Computed values

| crystal | symmetry | case | method | remark | result | measured |
|---|---|---|---|---|---|---|
| Sr2HfZrS4O2 | C2/m | - | r2SCAN+rVV10 | doubtful: it includes the strain energy of another functional's geometry | mixing energy relative to Sr2HfZrO6 and Sr2HfZrS6 in the I4/m structure 12.01 meV/atom | - |
| TiSSe | P3m1 | sheet, 1-layer | PBE+D3(BJ) | doubtful | E_vac − EF 5.47 eV | - |
| AlNbAs2Br2 | Pm | sheet, 1-layer | PET-MAD-S 1.6+D3(BJ) (machine-learned potential) | doubtful: it relaxed to a cell whose proportions differ from the given one's by over 8% | formation energy -0.49 eV per atom | - |
| Ga2AsI | Cm | sheet, 1-layer | r2SCAN+D3(BJ) | - | average nearest-neighbor distance 2.528 angstrom; out-of-plane distance between the outermost atoms 5.807 angstrom; a-axis lattice constant 3.977 angstrom; unit-cell edge length b 22.98 angstrom | - |
| InTe | C2/m | (110) face, 8.3 Å thin film | r2SCAN+rVV10 | - | electron affinity 4.76 eV | - |
| orthorhombic WP2 | - | (010) face, 16.6 Å thin film | LDA | - | density of electronic states g(E) within roughly 0.2 eV on either side of the Fermi level 0.325 states/eV per atom | - |
| Al2CTe | R3m | (11-20) face, 5.4 Å thin film | GGA-PBEsol | - | VBM depth below vacuum 4.39 eV | - |
| Sc2InAl2N5 | C2/m | - | GGA-PBEsol | - | V/N 10.3 Å³/atom | - |
| NaAlGe | P4/nmm | neutral antisite Ge on the Al sublattice (Ge_Al), supercell of 24 atoms | GGA-PBEsol | - | density of electronic states g(E) within roughly 0.4 eV on either side of the Fermi level 0.191 states/eV per atom | - |
| MgSnN2 | P3m1 | (11-20) surface, 8.6 Å film | HSE03 | - | electron affinity 4.75 eV | - |
| tetragonal ZnF2 | - | (110) face, 13.6 Å thin film | PBEsol+D3 | - | computed direct gap Eg,dir 3.397 eV | bulk ZnF2 (P42/mnm): band gap = 7.0 eV |
| MgZn | C2/m | (001) surface, 4.6 Å film | GGA-PBE | - | average nearest-neighbor distance 2.779 angstrom; distance between the top and bottom atomic planes of the slab 2.933 angstrom; shortest interatomic distance d_min 2.684 angstrom | - |
| ordered SnSe0.5Te0.5 | R-3m | (11-20) face, 6.5 Å thin film | revPBE | doubtful: it includes the strain energy of another functional's geometry | E_surf 0.34 J/m² | - |
| Hf3VN4 | Cmmm | - | GGA-PBE | - | density of electronic states g(E) within roughly 0.4 eV on either side of the Fermi level 0.355 states/eV per atom; DOS spin polarization near EF 1.89 %; maximum local spin moment 1.251 Bohr magnetons | - |
| Al2Cu | C2/m | neutral C in an interstitial position (C_i), Al-rich limit, 36-atom supercell | GGA-PBE | - | energy of formation 1.38 eV | - |
| Cu2O | Pn-3m | neutral O interstitial (O_i), supercell of 24 atoms | r²SCAN | - | net magnetic moment of the simulation cell (spin only) 2 Bohr magnetons; maximum local spin moment 0.399 Bohr magnetons | - |
| ordered Zr0.5Ti0.5Si | Pmn21 | Bi dopant on a Si site (Bi_Si) (next to 2 Si, 4 Ti and 3 Zr), 1/16 substitution | GGA-PBEsol | doubtful: it includes the strain energy of another functional's geometry | substitution energy 2.94 eV | - |
| GaSb-I | - | (110) face, 13.2 Å thin film | GGA-PBE | - | electron affinity 4.09 eV | electron affinity = 4.06 eV (single crystal, (110) face, photoelectric threshold minus gap) |
| TiMo2 | P21/m | - | EAM (force field) | - | softest optical mode frequency at q = 0 (negative if unstable) 108.2 cm^-1 | - |
| As2SeS2 | - | sheet | GGA-PBEsol | - | VBM depth below vacuum 5.72 eV | - |
| dhcp Al | P63/mmc | (0001) surface, 4.7 Å film | SCAN | - | E_surf 0.88 J/m² | Al (phase not stated): mean surface energy = 1.08 J/m² (at melting point) |
| GeBiSbTe4 | R3m | - | r2SCAN+rVV10 | - | a-axis lattice constant 4.296 angstrom; cell length c 41.89 angstrom | - |
| WSeS | Cm | - | HSE06@PBE | - | computed band gap 1.32 eV | WSeS (P3m1): optical gap = 1.84 eV (film, 1 layer, photoluminescence band centre) |
| ordered Sn1.5Ge1.5N4 | Pm | neutral antisite Sn on the Ge sublattice (Sn_Ge) (site 3 of 3), relative to the pure elements, supercell of 28 atoms | PBE+D3 | doubtful: it includes the strain energy of another functional's geometry | energy of formation 0.88 eV | - |
| InS | P63/mmc | sheet, 1-layer | PBE+D3(BJ) | - | VBM depth below vacuum 6.41 eV | - |
| SiS2 | - | (110) film, film thickness ~10 Å | HSE06@PBE | - | VBM depth below vacuum 7.52 eV | - |
| anticotunnite Na2S | - | (010) face, 10.8 Å thin film | GGA-PBEsol | - | computed band gap 1.79 eV | - |
| HfTiN2Cl2 | Pmm2 | neutral vacancy on the N sublattice (V_N) (site 1 of 2), relative to the pure elements, supercell of 24 atoms | PBE+D3(BJ) | - | energy of formation 2.86 eV | - |
| TiS2 | P-3m1 | - | PBE+D3(BJ) | - | a-axis lattice constant 3.359 angstrom; cell length c 5.502 angstrom; volumetric mass density 3.458 g/cm³; average nearest-neighbor distance 2.410 angstrom; average spacing between neighboring layers 5.502 angstrom | a = 3.405, c = 5.699 Å (1T), density = 3.242 g/cm³ (CdI2 type, single crystal, measured density) |
| TiBr4 | P2/c | - | vdW-DF-cx | doubtful | harmonic mean of the directional hole effective masses 0.825 m_e | - |
| ScZnInO4 | R3m | neutral antisite Zn on the In sublattice (Zn_In), supercell of 28 atoms | LDA | doubtful: the moment doesn't fit the electron count, so bands are partly filled on this k-mesh | net magnetic moment of the simulation cell (spin only) 0.856 Bohr magnetons; maximum local spin moment 0.097 Bohr magnetons | - |
| ReWMo2P4As4 | P1 | - | GGA-PBEsol | - | density of electronic states g(E) within roughly 0.4 eV on either side of the Fermi level 0.268 states/eV per atom; mixing energy relative to WMoP2As2 and ReMoP2As2 in the Cm structure -1.710 meV/atom | - |